Computed values

Formula  Symmetry  System  Method  EA [eV]  measured
chalcopyrite SnMgAs2(110) surface  -  thickness t = 10.8 Å  DFT-LDA  4.46  -
InScYN3  -  (010) thin film, film thickness ~7 Å, plane indexed on the ordered lattice, La replacing the outermost Y atoms  DFT (PBE)  2.13  -
ordered In0.25Ga0.5Al0.25Sb(11-20) surface  P3m1  thickness t = 6.6 Å  DFT-LDA  4.62  -
α-germanium monoselenide  Pnma  atomically thin sheet, 3-layer slab  rev-vdW-DF2  3.85  GeSe (Pnma): electron affinity 4.27 eV (ionisation energy less the band gap)
hexagonal sodium antimonide(0001) surface  -  thickness t = 18.9 Å  DFT-LDA  2.56  Na3Sb (P63/mmc): electron affinity 2.1 eV
In3AsSb2(100) surface  I-4m2  thickness t = 4.5 Å  LAK  3.73  -
M'-YTaO4  P2/c  (010) surface, 5.4 Å film  DFT (PBEsol)  3.05  -
InGaBi2  P3m1  (11-20) surface, 6.9 Å film  DFT (PBEsol)  4.23  -
orthorhombic magnesium silicon nitride(010) surface  -  thickness t = 6.5 Å  optB88-vdW  2.79  -
InKTe2(101) surface  I4/mcm  thickness t = 5.7 Å  DFT (PBE)  2.67  -
wurtzite zinc(II) sulfide(11-20) surface  P63mc  thickness t = 3.8 Å  DFT (PBE)  3.21  ZnS (phase not stated): electron affinity 3.9 eV (300 K)
ZrV2O6H2  P-3m1  sheet, 2 layers  HSE03  4.72  -